Simulation summary

r2SCAN meta-GGA predicts that the neutral lithium interstitial (Li_i) in ordered Ge2.5Si2.5C (P1) (48-atom cell) has a density of states within about 0.4 eV of the Fermi energy of 0.103 states/eV per atom.
MS-B86bl gives a neutral cadmium interstitial (Cd_i) in ordered Cd0.6Hg0.4Te (Cm) (30-atom cell) a calculated maximum gap around the Fermi energy of 0.331 eV and a calculated ε(lowest unoccupied) − ε(highest occupied) of 0.331 eV.
r2SCAN meta-GGA gives PbSe3 (Pnma) a calculated ε(lowest unoccupied) − ε(highest occupied) of 0.126 eV.
r2SCAN meta-GGA gives the (10-10) face of barium palladium copper phosphide (Ba2Pd6CuP) (R-3m) (7.8 Å film) a density of states within about 0.2 eV of the Fermi energy of 0.485 states/eV per atom.
In the lab, Si (Cmcm) shows a band gap of 1.29 eV (powder, optical absorption edge). HSE12 gives open-framework silicon (Si24) (Cmcm) a calculated maximum gap around the Fermi energy of 1.286 eV and a calculated ε(lowest unoccupied) − ε(highest occupied) of 1.286 eV.
MS-PBEl predicts that ordered Hf1.5Ti1.5In (Pmm2) has a density of states within about 0.4 eV of the Fermi energy of 0.948 states/eV per atom.
HSE06 hybrid DFT gives Co substituting for Rh in B2 RhAl (Pm-3m) (1 in 16) a substitution energy of 1.98 eV.
PET-OMat-S (machine-learned potential) gives a silicon dopant on a phosphorus site (Si_P) in Al4As4InP (Cm) (1 in 5) a substitution energy of 1.75 eV.
MACE-MPA-0 (machine-learned potential) gives a neutral Sr vacancy (10-fold site) in Sr2B2S5 (P1) (36-atom cell, from the pure elements) a formation enthalpy of 5.15 eV.
HSE06 hybrid DFT predicts that the (001) surface of MnGaSi (I4/mmm) (9.2 Å film) has an electron work function of 3.41 eV.
r2SCAN meta-GGA gives the (110) face of Fe-Ni compound Fe8Ni (I4/mmm) (11.9 Å film) a γ_surf of 2.64 J m⁻².
HSE06 hybrid DFT predicts that AsCsO8PTa (Cm) (remark: doubtful: two programs disagree under PBEsol) has a conduction-band effective mass of 1.28 m₀.
r²SCAN+D4 gives the (010) face of CdHg4SSe4 (Imm2) (4.3 Å film) an ionization potential (IP) of 5.62 eV.
r2SCAN meta-GGA gives Nb2MoAl (Ama2) a calculated bandgap energy of 0.00 eV.
rMS-RPBEl gives Y substituting for V in ilmenite-type CuVO3 (R-3) (1 in 8) (remark: doubtful: it includes the strain energy of another functional's geometry) a substitution energy of -1.35 eV.
DFT (PBEsol) gives the (101) face of lanthanum chromium nitride (La3Cr2N6) (I4/mmm) (7.5 Å film) a γ_surf of 1.21 J m⁻².
r²SCAN+rVV10 predicts that lanthanum cobalt aluminum oxide (La2CoAlO6) (R-3) has a conduction-band effective mass of 1.28 m₀.
DFT (PBEsol) gives a tellurium dopant on a selenium site (Te_Se) (site 2 of 2) in ordered HgS0.75Se0.25 (P3m1) (1 in 6) a calculated ε(lowest unoccupied) − ε(highest occupied) of 0.000 eV.
As measured, undoped CaSiN2 (orthorhombic, Pbca) has an optical gap of 4.16 eV (approximate value, diffuse reflection spectrum). HSE06 hybrid DFT predicts that a germanium dopant on a silicon site (Ge_Si) in calcium silicon nitride (CaSiN2) (I-42d) (1 in 16) has a calculated maximum gap around the Fermi energy of 5.384 eV and a calculated ε(lowest unoccupied) − ε(highest occupied) of 5.384 eV.
HSE06 hybrid DFT predicts that a film, in (010) orientation, of iridium gallium oxide (IrGa2O6) (about 10 Å thick (on the ordered crystal's own axes), with S for the outermost O) (remark: doubtful) has an electron affinity (EA) of 6.26 eV.
HSE06 hybrid DFT gives a silicon dopant on a tin site (Si_Sn) in In-Sn compound In7Sn2 (P-31m) (1 in 6) (remark: doubtful: it includes the strain energy of another functional's geometry) a substitution energy of 1.08 eV.
GAM predicts that the Nb-Mo-Pt compound Nb5MoPt2 (P-4m2) (remark: doubtful: it includes the strain energy of another functional's geometry) has an enthalpy of mixing ΔH_mix from the Pm-3n end members Mo3Pt and Nb3Pt of 5.412 meV per atom.
mBEEF predicts that the (001) face of hafnium platinum germanide (HfPtGe) (Pnma) (7.6 Å film) (remark: doubtful: it includes the strain energy of another functional's geometry) has a γ_surf of 1.94 J m⁻².
WC gives the (10-10) face of Ti-Co-Al compound Ti3Co2Al3 (P-62m) (17.4 Å film) (remark: doubtful: it includes the strain energy of another functional's geometry) a γ_surf of 2.65 J m⁻².
BEEF-vdW predicts that the (110) face of Rh-Co compound RhCo (P4/mmm) (9.2 Å film) has a net magnetization of 1.47 μB per atom.
r2SCAN meta-GGA gives copper germanide (Cu4Ge) (P4/nbm) an E_form of 0.16 eV/atom.
rVV10 gives a sheet of SiSbTe3 (R-3) (2 layers) an electron affinity (EA) of 4.30 eV.
HISS predicts that titanium gallium carbide (Ti3GaC) (Cmcm) has an average volume per atom of 13.7 A^3/atom.
DFT (PBEsol) predicts that N substituting for S in Pb2SnSTe2 (P-3m1) (1 in 4) has a substitution energy of 3.15 eV.
r2SCAN meta-GGA predicts that the (11-20) face of AsBNb2 (P6_3/mmc) (8.4 Å film) has a γ_surf of 2.72 J m⁻².
HSE06 hybrid DFT predicts that a gallium dopant on a mercury site (Ga_Hg) in europium mercury tin sulfide (EuHgSnS4) (Ama2) (1 in 4) has a density of states within about 0.4 eV of the Fermi energy of 0.025 states/eV per atom, an electron spin polarization in an energy window around EF of -0.74 %, a net spin magnetic moment per cell of 27 Bohr magnetons and a largest atomic spin magnetic moment of 6.955 Bohr magnetons.
DFT (PBEsol) predicts that a neutral selenium vacancy (V_Se) in potassium scandium bismuth selenide (K2Sc2Bi2Se) (I4/mmm) (35-atom cell, from the pure elements) has a formation enthalpy of 3.31 eV.